Calculated properties

Ru3CoPtNi [P4mm] | AM05 | volume per atom: 13 Å³ per atom
Y5ScAl2O2 [Amm2] | MACE-MPA-0 (machine-learned potential) | volume per atom: 21 Å³ per atom
W2MoS4Te2 [Cm], -1% [010] uniaxial strain | PET-MAD-S 1.6+D3(BJ) (machine-learned potential) | volume per atom: 20 Å³ per atom
TiWV2C4 [C2/m] | r2SCAN+D3(BJ) | volume per atom: 9 Å³ per atom
Ca2Sb2O7 [P21] | r2SCAN+D3(BJ)-ATM | volume per atom: 13 Å³ per atom; vs measured: Ca2Sb2O7 (Fd-3m): volume = 12.27 Å³/atom (diffraction)
MnPt3O8 [R-3m] | r2SCAN+rVV10 | volume per atom: 12 Å³ per atom
TiW2Al6 [C222] | DFT (r2SCAN) | volume per atom: 16 Å³ per atom
Pd3Ni13 [P-6m2], at 2.5 GPa | MEAM (force field) | volume per atom: 12 Å³ per atom
Ca2Ga2O5 [Ima2], (001) biaxial strain, ε = -2% | DFT (r2SCAN) | volume per atom: 12 Å³ per atom
Rb2NaMnH6 [P-3m1] | SevenNet-0 (machine-learned potential) | volume per atom: 18 Å³ per atom
BaSrIr2O6 [P3m1] | DFT (PBEsol) | volume per atom: 14 Å³ per atom
La2In2O4I3Br [I4mm] | MACE-MPA-0+D3(BJ) (machine-learned potential) | volume per atom: 24 Å³ per atom
In3Ga2N2Sb3 [C2] | DFT (PBEsol) | volume per atom: 23 Å³ per atom
Ba4Pt [Pm-3m] | DFT-LDA | volume per atom: 45 Å³ per atom
Na2ThP2 [P-3m1] | MACE-MPA-0 (machine-learned potential) | volume per atom: 25 Å³ per atom
Nb4W5Mo [P4/mmm], -2.4% [100] uniaxial strain | PET-OMat-S (machine-learned potential) | volume per atom: 17 Å³ per atom
Fe5Ni4Si3 [Imm2] | DFT (r2SCAN) | volume per atom: 11 Å³ per atom
CaLaIr4As4 [P4/mmm], (001) biaxial strain, ε = +4.5% | DFT (PBEsol) | volume per atom: 19 Å³ per atom
COSe [R3m], (10-10) biaxial strain, ε = +3% | DFT-LDA | volume per atom: 21 Å³ per atom
Mg3SnSe2Te2 [P4/mmm] | DFT (r2SCAN) | volume per atom: 25 Å³ per atom
Ni3InSnS2 [R-3m], (0001) biaxial strain, ε = -0.75% | HISS | volume per atom: 16 Å³ per atom
Zr3Ru2Fe [P4/mmm], 12 GPa | MACE-MPA-0 (machine-learned potential) | volume per atom: 16 Å³ per atom
LiMnAs [P4/nmm] | revTPSS (remark: not the ground state) | volume per atom: 13 Å³ per atom
SrAu4Bi4 [I4/m] | PET-OMat-S (machine-learned potential) | volume per atom: 28 Å³ per atom
Ir4Cu5Al3 [P3m1] | DFT (PBEsol) | volume per atom: 13 Å³ per atom
gamma-TiAl [P4/mmm] | rev-vdW-DF2 | volume per atom: 16 Å³ per atom
WAlO4 [P21/c] | PET-MAD-S 1.6 (machine-learned potential) | volume per atom: 10 Å³ per atom; vs measured: WAlO4 (C2/m): volume = 9.78 Å³/atom (diffraction)
Sb2Te3 [R-3c] | PET-MAD-S 1.6 (machine-learned potential) | volume per atom: 37 Å³ per atom; vs measured: Sb2Te3 (R-3m): volume = 31.97 Å³/atom (302 K, diffraction)
ZnS [P42/mnm] | PET-OMAD-S+D3(BJ) (machine-learned potential) | volume per atom: 20 Å³ per atom; vs measured: ZnS (16-layer polytype, P63mc): volume = 19.78 Å³/atom (diffraction)
C4H8I4Sn [P-421c], (110) biaxial strain, ε = +0.5% | HSE06+D3 | volume per atom: 20 Å³ per atom; vs measured: unstrained C4H8I4Sn (P-421c): volume = 19.25 Å³/atom (298 K, diffraction)
thortveitite-type Mn2V2O7, (001) biaxial strain, ε = -1.6% | hybrid DFT (HSE06) | volume per atom: 13 Å³ per atom; vs measured: unstrained Mn2V2O7 (C2/m): volume = 12.85 Å³/atom (diffraction)
MgAl2O4 spinel [Fd-3m], (110) biaxial strain, ε = -1% | hybrid DFT (HSE06) | volume per atom: 9 Å³ per atom; vs measured: unstrained MgAl2O4 (Fd-3m): volume = 9.87 Å³/atom (diffraction)